Simulation summary

| Formula | Symmetry | Case | Method | Result | experiment |
|---|---|---|---|---|---|
| Rb2AuAs | Cmcm | - | HSE06 hybrid DFT | theoretical smallest direct band-gap energy Eg,dir 1.58 eV | - |
| CsAuP | No. 64 | - | HSE06 hybrid DFT | theoretical smallest direct band-gap energy Eg,dir 1.97 eV | - |
| KVF4 | No. 62 | - | r2SCAN+U | theoretical smallest direct band-gap energy Eg,dir 1.86 eV | - |
| Li2LaAgP2 | No. 156 | - | HSE06 hybrid DFT | theoretical smallest direct band-gap energy Eg,dir 1.73 eV | - |
| CsTiO2 | No. 1 | - | HSE06 hybrid DFT | theoretical smallest direct band-gap energy Eg,dir 1.46 eV; mass density 4.51 g/cc | - |
| Cs3Sb2Br9 | P-3m1 | - | HSE06 hybrid DFT | theoretical smallest direct band-gap energy Eg,dir 2.38 eV | band gap = 2.36 eV (trigonal) |
| Sb2SeS2 | P21 | - | r2SCAN meta-GGA | theoretical smallest direct band-gap energy Eg,dir 1.77 eV | Sb2SeS2 (alloy, Pnma): band gap = 1.42 eV (film, optical transmission) |
| AuI | No. 51 | no spin | r2SCAN+rVV10 | theoretical smallest direct band-gap energy Eg,dir 2.09 eV | - |
| CaSnN2 | No. 166 | - | r2SCANh | theoretical smallest direct band-gap energy Eg,dir 2.92 eV; theoretical band gap including spin-orbit coupling 2.89 eV; mass density 5.99 g/cc; E_hull (compound itself excluded from the hull) -82 meV/atom | band gap = 2.3 eV (UV-vis diffuse reflectance) |
| Li2FeCrO4 | P2/c | - | r2SCAN+U | theoretical smallest direct band-gap energy Eg,dir 2.06 eV | - |
| CoPS | No. 198 | - | HSE06 hybrid DFT | theoretical smallest direct band-gap energy Eg,dir 2.47 eV | - |
| MnInGaO4 | R3m | - | r2SCAN+U+rVV10 | theoretical smallest direct band-gap energy Eg,dir 0.82 eV | - |
| ReNF3 | No. 82 | - | r2SCAN+rVV10 | theoretical smallest direct band-gap energy Eg,dir 1.07 eV | - |
| RbPF6 | No. 166 | - | DFT (PBE) | theoretical smallest direct band-gap energy Eg,dir 6.98 eV | - |
| KLi2F3 | No. 36 | - | r2SCAN meta-GGA | theoretical smallest direct band-gap energy Eg,dir 7.74 eV | - |
| pyrite-type PtP2 | No. 205 | - | r2SCAN meta-GGA | theoretical smallest direct band-gap energy Eg,dir 1.74 eV | - |
| Rb3Mn2Pd2F12 | No. 8 | - | r2SCAN+U | theoretical smallest direct band-gap energy Eg,dir 0.56 eV | - |
| Sr2Cr(BO3)2 | No. 12 | - | r2SCAN+rVV10 | theoretical smallest direct band-gap energy Eg,dir 2.51 eV | - |
| Ba2SrI5Br | Pm | - | HSE06 hybrid DFT | theoretical smallest direct band-gap energy Eg,dir 4.28 eV | - |
| CsAgO | No. 187 | - | r2SCAN meta-GGA | theoretical smallest direct band-gap energy Eg,dir 1.43 eV | - |
| AlTaO4 | No. 14 | - | HSE06 hybrid DFT | theoretical smallest direct band-gap energy Eg,dir 4.01 eV | - |
| Y2Hf2O7 | No. 65 | - | HSE06 hybrid DFT | theoretical smallest direct band-gap energy Eg,dir 3.51 eV; mass density 7.66 g/cc; E_hull (compound itself excluded from the hull) 191 meV/atom | - |
| Rb2CuTaS4 | No. 70 | - | HSEsol | theoretical smallest direct band-gap energy Eg,dir 3.57 eV; theoretical band gap including spin-orbit coupling 3.39 eV; mass density 4.05 g/cc; E_hull (compound itself excluded from the hull) -12 meV/atom | - |
| LiLuI2Br2 | No. 13 | - | r2SCAN+rVV10 | theoretical smallest direct band-gap energy Eg,dir 3.47 eV | - |
| Mg3Br4Cl2 | No. 12 | - | HSE06 hybrid DFT | theoretical smallest direct band-gap energy Eg,dir 5.94 eV | - |
| Cs2HgSn | No. 63 | - | HSE06 hybrid DFT | theoretical smallest direct band-gap energy Eg,dir 0.74 eV | - |
| InAlSb2 | No. 122 | - | HSE06 hybrid DFT | theoretical smallest direct band-gap energy Eg,dir 1.24 eV | - |
| Mg3In2Te6 | No. 5 | - | DFT (PBE) | theoretical smallest direct band-gap energy Eg,dir 1.01 eV | - |
| NaAg2PS4 | No. 121 | - | HSE06 hybrid DFT | theoretical smallest direct band-gap energy Eg,dir 1.96 eV | - |
| NiVO3 | No. 2 | - | r2SCAN+U | theoretical smallest direct band-gap energy Eg,dir 1.30 eV | - |
| ScHf3N5 | Cm | - | HSE06 hybrid DFT | theoretical smallest direct band-gap energy Eg,dir 2.05 eV | - |
| KLiGeF6 | P63mc | - | HSEsol | theoretical smallest direct band-gap energy Eg,dir 8.88 eV; mass density 3.15 g/cc; E_hull (compound itself excluded from the hull) 37 meV/atom | - |